Simulation summary

RhNi2Al3 (P4/mmm)
functional: r2SCAN
cell length a: 2.904 angstrom
unit cell dimension c: 8.724 angstrom
ρ: 6.798 g/cm^3
mean nearest-neighbor separation: 2.503 angstrom

Nowotny–Juza ZnLiAs, pressure: 6 GPa
functional: r2SCAN
cell length a: 5.745 angstrom
ρ: 5.159 g/cm^3
mean nearest-neighbor separation: 2.488 angstrom
minimum first-shell distance around Li: 2.488 angstrom
longest Li–neighbour distance in the first coordination sphere: 2.488 angstrom
volume strain εV: -7.961 %
observed: ZnLiAs (F-43m) at ambient pressure: a = 5.939 Å (powder, X-ray diffraction); ZnLiAs (zincblende, F-43m) at ambient pressure: density 4.58 g/cm³

CuRuZr4 (Cmmm), (100)-plane biaxial strain: +0.5%
functional: r2SCAN
cell length a: 4.604 angstrom
b: 10.82 angstrom
unit cell dimension c: 4.645 angstrom
ρ: 7.602 g/cm^3
mean nearest-neighbor separation: 2.830 angstrom
minimum first-shell distance around Zr: 2.827 angstrom

Sn5GeSi4C2 (Cm), (001)-plane biaxial strain: +1%
functional: r2SCAN
cell length a: 6.940 angstrom
b: 11.88 angstrom
unit cell dimension c: 6.851 angstrom
ρ: 5.017 g/cm^3
mean nearest-neighbor separation: 2.184 angstrom
minimum first-shell distance around Ge: 2.138 angstrom

FeMn2CrZr2 (C2/m)
functional: r2SCAN
remark: doubtful
cell length a: 8.684 angstrom
b: 5.253 angstrom
unit cell dimension c: 5.036 angstrom
ρ: 6.962 g/cm^3
mean nearest-neighbor separation: 2.670 angstrom
∠(a, c) of the conventional cell: 123.8 degrees

Ti6WO12 (R-3)
functional: r2SCAN
cell length a: 9.071 angstrom
unit cell dimension c: 8.245 angstrom
ρ: 5.622 g/cm^3
mean nearest-neighbor separation: 1.979 angstrom

SnTaBa2O6 (P4/mmm), uniaxially strained by -0.75% along [110]
functional: r2SCAN
cell length a: 4.143 angstrom
unit cell dimension c: 8.431 angstrom
ρ: 7.693 g/cm^3
mean nearest-neighbor separation: 2.207 angstrom
minimum first-shell distance around Sn: 2.071 angstrom
longest Sn–neighbour distance in the first coordination sphere: 2.256 angstrom

ZrSi2-type HfSi2, pressure: 16 GPa
functional: r2SCAN
cell length a: 3.561 angstrom
b: 13.87 angstrom
unit cell dimension c: 3.560 angstrom
ρ: 8.868 g/cm^3
mean nearest-neighbor separation: 2.493 angstrom
minimum first-shell distance around Hf: 2.604 angstrom
observed: HfSi2 (Cmcm): a = 3.677, b = 14.55, c = 3.649 Å (X-ray diffraction, on the paper's own axes); HfSi2 (Cmcm) at ambient pressure: density 8.03 g/cm³ (theoretical density)